DFT-PBEsol predicts that ThIr2Be2 (I4/mmm, no. 139) has a V/N of 15.2 A^3/atom. DFT (r2SCAN) gives Na2BaMgV2O8 (P-3, no. 147) a V/N of 13.3 A^3/atom. r2SCAN+rVV10 predicts that Na2TlNb3O9 (P3c1, no. 158) has a V/N of 12.6 A^3/atom. DFT (r2SCAN) predicts that corundum-type Ti2O3 (R-3c, no. 167) has a V/N of 10.3 A^3/atom. In experiments on it, the volume is 10.53 Å³/atom (diffraction).